First-principles data

| Compound | Space group | Case | measured | Functional | Remark | Result |
|---|---|---|---|---|---|---|
| SrRuHgH$_{6}$ | R3m | - | - | AM05 | - | hole effective mass (harmonic mean over directions) 4.000 m_0; modulus of rigidity (Hill average) 21.60 GPa; VRH Young's modulus 54.63 GPa; c$_{11}$ 112.2 GPa; c$_{12}$ 30.42 GPa |
| CaMgS$_{2}$O$_{8}$ | R$\bar{3}$ | - | - | DFT (PBEsol) | doubtful | m$_{e}$* 0.49 m_0 |
| Hg3As2I2 | C2/m | at 3 GPa | - | r2SCAN+D3(BJ)+SOC | - | mean atomic volume 28.1 Å³/atom |
| RuB | I4$_{1}$md | - | - | rev-vdW-DF2 | - | DOS near E$_{F}$ (about ±0.2 eV) 0.660 states/eV per atom; ⟨v$_{F}$⟩ 3.070 10⁵ m/s |
| Ga$_{4}$AlP$_{4}$As | Imm2 | +0.8% biaxial strain in the (010) plane | - | hybrid DFT (HSE06) | - | theoretical band gap E$_{g}$ 2.10 eV |
| CsBrF2 | R-3m | - | - | OFR2 | - | hole effective mass (harmonic mean over directions) 2.376 m_0 |
| SiH3I | Pmn21 | on the lattice of SiH3Br | - | HSE06+D3 | - | theoretical band gap E$_{g}$ 4.69 eV |
| Zr$_{5}$S$_{2}$Se$_{6}$Te$_{2}$ | P3m1 | - | - | r2SCAN+rVV10 | - | formation energy -1.53 eV per atom |
| PdTe | R$\bar{3}$m | - | PdTe (kotulskite, nickeline type, P63/mmc): density 9.18 g/cm³ | r2SCAN+rVV10 | - | calculated density 8.588 g/cm3; average nearest-neighbor distance ⟨d$_{NN}$⟩ 2.612 Å; length of lattice vector a 4.003 Å; c 19.57 Å; ⟨d⟩ from the Pd site to its 6 NNs 2.653 Å |
| Cu$_{5}$Si | P$\bar{6}$2m | -2% uniaxial strain along [11-20] | - | DFT (PBEsol) | - | lowest Γ-point phonon frequency excluding acoustic modes (imaginary reported as negative) 113.5 1/cm |
| InGaTe | P3m1 | -1% uniaxial strain along [0001] | - | DFT-LDA | - | mean atomic volume 25.7 Å³/atom |
| beta-GaTe | - | +1.2% uniaxial strain along [1-100] | - | r2SCAN+D3(BJ) | - | average strain perpendicular to the loading direction -0.263 % |
| RuAl2 | I4/mmm | - | - | GAM | - | lowest Γ-point phonon frequency excluding acoustic modes (imaginary reported as negative) 278.6 1/cm |
| CaMgHf2O6 | Imm2 | - | - | DFT (r2SCAN) | - | m$_{e}$* 0.66 m_0 |
| β′-MoO$_{3}$ | P2$_{1}$/c | -1% biaxial strain in the (001) plane | unstrained MoO3 (P21/c): volume 13.18 Å³/atom (diffraction) | DFT (PBEsol) | - | mean atomic volume 13.4 Å³/atom |
| Fe$_{3}$Al | Fm$\bar{3}$m | +3.6% biaxial strain in the (111) plane, other dimensions held | - | DFT (r2SCAN) | - | lowest Γ-point phonon frequency excluding acoustic modes (imaginary reported as negative) 166.0 1/cm |
| CrCu$_{8}$ | I4/mmm | - | - | hybrid DFT (HSE06) | - | DOS near E$_{F}$ (about ±0.2 eV) 0.226 states/eV per atom; near-E$_{F}$ spin polarization -18.80 %; maximum local spin moment 3.898 μB |
| Si$_{2}$Ge$_{3}$C | Imm2 | +1% biaxial strain in the (001) plane, other dimensions held | - | hybrid DFT (HSE06) | - | strain energy 2.699 meV atom⁻¹; average in-plane stress (tensile positive) 2.375 GPa |
| HfZrIr$_{2}$As$_{2}$ | P$\bar{4}$m2 | - | - | optB88-vdW | - | mean atomic volume 19.5 Å³/atom |
| CuInGeS$_{4}$ | I$\bar{4}$ | +3% biaxial strain in the (100) plane | - | TASK | - | theoretical minimum vertical band gap 1.858 eV |
| HfZrSn$_{2}$As$_{2}$ | P4mm | - | - | optB88-vdW | - | mean atomic volume 22.3 Å³/atom |
| Ti$_{2}$Cr$_{2}$C$_{3}$ | C2/m | - | - | HISS | - | theoretical band gap E$_{g}$ 0.00 eV |
| In$_{4}$Al$_{2}$PAs$_{5}$ | P3m1 | - | - | hybrid DFT (HSE06) | - | formation energy -0.41 eV per atom |
| 2H-WS$_{2}$ | P6$_{3}$/mmc | - | volume 17.68 Å³/atom (diffraction) | PET-OMat-S+D3(BJ) (machine-learned potential) | - | mean atomic volume 17.6 Å³/atom |
| Y$_{5}$Ag | P4/mmm | - | - | DFT-LDA | - | formation energy -0.10 eV per atom |
| K2HgSiS2Se2 | C2 | - | - | DFT-LDA | - | hole effective mass (harmonic mean over directions) 0.976 m_0 |
| TiCr$_{3}$ | Immm | - | - | DFT (r2SCAN) | without LO-TO splitting | highest-frequency Γ mode without LO–TO splitting 355 1/cm |
| TiMoCAs | P6$_{3}$mc | - | - | hybrid DFT (HSE06) | - | lowest Γ-point phonon frequency excluding acoustic modes (imaginary reported as negative) 113.4 1/cm |
| Ga$_{5}$AlPAs$_{5}$ | P3m1 | - | - | HISS+SOC | - | theoretical band gap E$_{g}$ 1.69 eV |
| PdCu | R$\bar{3}$m | - | PdCu (Pm-3m): volume 13.34 Å³/atom (diffraction) | DFT (PBEsol) | - | mean atomic volume 13.0 Å³/atom |
| CaCdHgF6 | Imm2 | on the lattice of SrCaHgF6 | - | DFT (r2SCAN) | - | static dielectric constant 11.6 |
| Zr$_{6}$Ta$_{3}$Ir$_{2}$Rh | Cmmm | +2.25% biaxial strain in the (100) plane | - | DFT (r2SCAN) | - | DOS near E$_{F}$ (about ±0.4 eV) 0.835 states/eV per atom; strain energy 13.29 meV atom⁻¹; average in-plane stress (tensile positive) 4.835 GPa |